formula; space group; case; experimental value; method; remark; result
α-SnO; P4/nmm; sheet, 1 layer; SnO (P4/nmm): ionisation energy 4.65 eV (film, p-type, measured in air, photoelectron spectroscopy in air); PBE+D3(BJ); -; IP 5.41 eV
Hf5Te4; I4/m, #87; (001) slab, slab thickness = 7.6 Å; -; GGA-PBE; -; "mean NN distance 2.886 Å; extent of the slab's atomic coordinates along the surface normal 6.369 Å; minimum nearest-neighbour distance 2.867 Å"
NbMoS2Se2; P-6m2; Sb substituting for Mo, 1 in 4; -; MACE-MPA-0 (machine-learned potential); doubtful: it includes the strain energy of another functional's geometry; substitution energy E_sub 3.86 eV
WTiRu2O8; Cmm2; F substituting for O (site 1 of 4), 12.5% F; -; AM05; doubtful: the average over energy may be far from the value at the Fermi level itself, and can even change the other way; DOS within ~0.4 eV of EF 0.325 states/eV per atom
Li2BaGa2; I4/mmm; (100) surface, 9.9 Å film; -; rSCAN; -; WF 2.84 eV
CdMnTe2; Cm, #8; V_{Te}× (next to 3 Cd and 1 Mn), cell size N_atoms = 32; undoped CdMnTe2 (alloy, F-43m): band gap 2.2 eV (293 K, optical absorption edge); PBEsol0; -; "theoretical largest Eg near the Fermi energy 2.051 eV; theoretical electronic gap between occupied and empty levels 2.051 eV; net magnetic moment of the simulation cell (spin only) 0.000 Bohr magnetons; maximum spin magnetic moment on a single atom 4.452 Bohr magnetons"
ordered Zr0.25Ti0.75Ga0.25Al0.75; Pm, #6; -; -; MACE-MPA-0 (machine-learned potential); -; E_form -0.42 eV atom⁻¹
Li6CdBr8; Fm-3m, #225; -; -; SevenNet-l3i5+D3(BJ) (machine-learned potential); -; bulk elastic modulus 29 GPa